Calculated properties

We ran MACE-MPA-0 (machine-learned potential) on rhombohedral GaInNSb (space group R3m, No. 160) and found that its volume is 22.2 Å³/atom.

In experiments on unstrained InNa (Fd-3m), the volume is 24.63 Å³/atom (diffraction). When NaTl-type InNa (+2.4% isotropic strain within the (001) plane) is calculated with DFT-r2SCAN, the volume is 25.1 Å³/atom.

In experiments on unstrained NbN (P63/mmc), the volume is 10.55 Å³/atom (diffraction). When delta′-niobium nitride (space group P6$_{3}$/mmc, No. 194) (-2% isotropic strain within the (0001) plane) is calculated with DFT-PBE, the volume is 10.5 Å³/atom.

We ran DFT-PBE on trigonal GeSi$_{2}$ (space group P3m1, No. 156) and found that its volume is 21.4 Å³/atom.

We ran DFT-PBEsol on rhombohedral zinc silicon nitride (space group R$\bar{3}$m, No. 166) (+0.8% isotropic strain within the (0001) plane) and found that its volume is 8.6 Å³/atom.

When cubic Cu$_{2}$GaTa (space group Fm$\bar{3}$m, No. 225) is calculated with DFT (LDA), the volume is 13.3 Å³/atom.

When LaRh2B2C (space group I4/mmm) is calculated with DFT-PBEsol, the volume is 12.7 Å³/atom.

When orthorhombic Si$_{3}$Sn (space group Fmm2, No. 42) (+0.5% isotropic strain within the (001) plane) is calculated with GFN1-xTB (tight binding), the volume is 25.6 Å³/atom.

Experiment gives InI (Cmcm) a volume of 37.35 Å³/atom (diffraction). We ran DFT-PBEsol on orthorhombic indium(I) iodide (space group Cmcm, No. 63) and found that its volume is 34.7 Å³/atom.

We ran DFT-r2SCAN on tetragonal IrScSi$_{3}$ (space group I4mm, No. 107) and found that its volume is 16.2 Å³/atom.

We ran GFN1-xTB (tight binding) on trigonal AlGaP$_{2}$ (space group P3m1, No. 156) (P = 2 GPa) and found that its volume is 21.3 Å³/atom.

When Li3Sb (Fm-3m) is measured, the volume is 17.64 Å³/atom (diffraction). We ran PBEsol+D3(BJ) on Li3Sb (space group Fm-3m) and found that its volume is 16.0 Å³/atom.

We ran PET-OMAD-S (machine-learned potential) on padmaite (BiPdSe) and found that its volume is 22.0 Å³/atom.

Experiment gives HgLu (Pm-3m) a volume of 23.46 Å³/atom (diffraction). We ran DFT-PBE on CsCl-type HgLu (space group Pm$\bar{3}$m, No. 221) and found that its volume is 24.4 Å³/atom.

We ran DFT (LDA) on cubic AlNi$_{2}$Ti (space group Fm$\bar{3}$m, No. 225) and found that its volume is 12.0 Å³/atom.

When tetragonal CaSr (space group P4/mmm, No. 123) is calculated with PET-OMAD-S (machine-learned potential), the volume is 45.9 Å³/atom.

Measurements on Os (P63/mmc) find a volume of 13.99 Å³/atom (diffraction). We ran PBE+rVV10L on Os (space group P63/mmc) and found that its volume is 14.2 Å³/atom.

When trigonal Al$_{3}$Pt$_{2}$ (space group P$\bar{3}$m1, No. 164) is calculated with EAM (force field), the volume is 16.4 Å³/atom.

When GaAlSb2 (space group P-4m2) (+2.4% biaxial strain in the (001) plane) is calculated with PBE+D3, the volume is 30.7 Å³/atom.

In experiments on unstrained AlN (P63mc), the volume is 10.43 Å³/atom (diffraction). When aluminum nitride (uniaxial strain ε = -2.25% along [11$\bar{2}$0]) is calculated with rSCAN, the volume is 10.2 Å³/atom.

When tetragonal BInN$_{2}$ (space group P$\bar{4}$m2, No. 115) (-1% isotropic strain within the (110) plane) is calculated with DFT-PBEsol, the volume is 9.8 Å³/atom.

Measurements on Ca (Fm-3m) at ambient pressure find a volume of 43.93 Å³/atom (298 K, diffraction). When alpha-calcium (P = 2 GPa) is calculated with DFT-PBEsol, the volume is 36.8 Å³/atom.

When tetragonal potassium tetrabromoplatinate(II) (space group P4/mmm, No. 123) (+1% isotropic strain within the (001) plane) is calculated with DFT-PBEsol, the volume is 33.6 Å³/atom.

We ran PET-OMAD-S (machine-learned potential) on trigonal B$_{2}$NP (space group P3m1, No. 156) (uniaxial strain ε = +1.6% along [1$\bar{1}$00]) and found that its volume is 8.8 Å³/atom.

Experimentally, ZrN (Fm-3m) has a volume of 11.99 Å³/atom (diffraction). We ran DFT-PBEsol on rock-salt ZrN (space group Fm-3m) and found that its volume is 11.8 Å³/atom.

We ran PET-OMAD-S (machine-learned potential) on rhombohedral As$_{2}$BGa (space group R3m, No. 160) and found that its volume is 18.0 Å³/atom.

In the lab, SrP (P-62m) shows a volume of 28.14 Å³/atom (diffraction). When SrP (space group P-62m) is calculated with DFT-PBEsol, the volume is 27.5 Å³/atom.

When unstrained InN (P63mc) is measured, the volume is 15.39 Å³/atom (diffraction). When indium nitride (-1.5% isotropic strain within the (0001) plane) is calculated with PET-MAD-S 1.6 (machine-learned potential), the volume is 15.3 Å³/atom.

When unstrained HfH2 (I4/mmm) is measured, the volume is 8.77 Å³/atom (diffraction). We ran PET-MAD-S 1.6 (machine-learned potential) on ε-hafnium dihydride (-0.8% isotropic strain within the (001) plane) (remark: doubtful: it relaxed to a cell whose proportions differ from the given one's by over 8%) and found that its volume is 8.7 Å³/atom.

As measured, TlBiS2 (R-3m) has a volume of 26.59 Å³/atom (295 K, diffraction). When rhombohedral thallium bismuth sulfide (space group R$\bar{3}$m, No. 166) is calculated with DFT (LDA), the volume is 25.7 Å³/atom.

We ran DFT-PBEsol on TiWSi (space group P3m1) and found that its volume is 15.6 Å³/atom.

When trigonal Al$_{2}$O$_{7}$Rb$_{2}$Sb$_{2}$ (space group P$\bar{3}$m1, No. 164) is calculated with r²SCAN+rVV10, the volume is 17.7 Å³/atom.